When SrMgCu2Ag2 (P-3m1) (on the lattice of SrMgCu2Zn2) is calculated with DFT (r2SCAN) (remark: without LO-TO splitting), the highest optical phonon frequency at Γ is 238 1/cm.
When InAlGa₂TeSe₃ (No. 8) (+0.8% biaxial strain in the (100) plane) is calculated with rVV10 (remark: without LO-TO splitting), the highest optical phonon frequency at Γ is 347 1/cm.
We ran DFT (r2SCAN) on V₅Pt (No. 12) (remark: without LO-TO splitting) and found that its highest optical phonon frequency at Γ is 347 1/cm.
We ran HSE12s on EuTi₂Ir₂ (No. 139) (remark: without LO-TO splitting) and found that its highest optical phonon frequency at Γ is 289 1/cm.
When Li₂HgSiS₂Se₂ (No. 5) is calculated with hybrid DFT (HSE06) (remark: without LO-TO splitting), the highest optical phonon frequency at Γ is 524 1/cm.
When Ti2RuPdGa2 (P-6m2) (at 12 GPa) is calculated with DFT-PBEsol (remark: without LO-TO splitting), the highest optical phonon frequency at Γ is 334 1/cm.
We ran DFT-PBEsol on Ca3AsBrCl2 (P4/mmm) (remark: without LO-TO splitting) and found that its highest optical phonon frequency at Γ is 248 1/cm.
We ran PET-OMat-S (machine-learned potential) on SrP (No. 71) (on the lattice of SrAs) (remark: without LO-TO splitting) and found that its highest optical phonon frequency at Γ is 378 1/cm.
When LaHfTaO₆ (No. 102) is calculated with MACE-MPA-0+D3(BJ) (machine-learned potential) (remark: without LO-TO splitting), the highest optical phonon frequency at Γ is 805 1/cm.
We ran DFT (r2SCAN) on LiAgPb₂I₆ (No. 146) (at 4 GPa) (remark: without LO-TO splitting) and found that its highest optical phonon frequency at Γ is 258 1/cm.
We ran DFT-PBEsol on AgZnVO₄ (No. 82) (+1.6% biaxial strain in the (100) plane, other dimensions held) (remark: without LO-TO splitting) and found that its highest optical phonon frequency at Γ is 822 1/cm.
When CsCuC₂ (No. 131) (+1.5% uniaxial strain along [110]) is calculated with DFT (r2SCAN) (remark: without LO-TO splitting), the highest optical phonon frequency at Γ is 1983 1/cm. When unstrained CsCuC2 (P42/mmc) is measured, the highest zone-centre phonon is 1945 cm⁻¹ (powder, Raman).
We ran DFT-PBEsol on Be₂HgZn₃O₆ (No. 156) (remark: without LO-TO splitting) and found that its highest optical phonon frequency at Γ is 973 1/cm.
When PtCo₂Al (No. 119) is calculated with DFT-PBEsol (remark: without LO-TO splitting), the highest optical phonon frequency at Γ is 335 1/cm.
We ran PET-OMAD-S (machine-learned potential) on Cd5ZnSeS3Te2 (Cm) (-2% biaxial strain in the (010) plane) (remark: without LO-TO splitting) and found that its highest optical phonon frequency at Γ is 300 1/cm.
When InRh₂Si (No. 123) is calculated with MACE-MPA-0 (machine-learned potential) (remark: without LO-TO splitting), the highest optical phonon frequency at Γ is 321 1/cm.
When CaSrSTe (No. 160) is calculated with optB88-vdW (remark: without LO-TO splitting), the highest optical phonon frequency at Γ is 219 1/cm.
When smithsonite (zinc carbonate) (No. 167) is calculated with DFT (r2SCAN) (remark: without LO-TO splitting), the highest optical phonon frequency at Γ is 1418 1/cm. In the lab, it shows a highest zone-centre phonon of 1408 cm⁻¹ (powder, Raman).
When CaIr₂O₆ (No. 162) is calculated with DFT (r2SCAN) (remark: doubtful; without LO-TO splitting), the highest optical phonon frequency at Γ is 658 1/cm.
We ran hybrid DFT (HSE06) on CsRbCd2P2 (P4mm) (-1.6% biaxial strain in the (001) plane) (remark: without LO-TO splitting) and found that its highest optical phonon frequency at Γ is 256 1/cm.
When Mg3HgTe4 (P-43m) is calculated with PET-OMat-S (machine-learned potential) (remark: without LO-TO splitting), the highest optical phonon frequency at Γ is 254 1/cm.
When B3 magnesium telluride (+2.25% shear strain between [001] and [110]) is calculated with DFT-PBEsol (remark: without LO-TO splitting), the highest optical phonon frequency at Γ is 240 1/cm. When unstrained MgTe (phase not stated) is measured, the zone-centre TO phonon is 235 cm⁻¹ (300 K, Raman spectroscopy).
When ScInS₂ (No. 194) is calculated with DFT-PBEsol (remark: without LO-TO splitting), the highest optical phonon frequency at Γ is 360 1/cm.
When Na₂RuO₂Cl₄ (No. 139) is calculated with MACE-MPA-0 (machine-learned potential) (remark: without LO-TO splitting), the highest optical phonon frequency at Γ is 877 1/cm.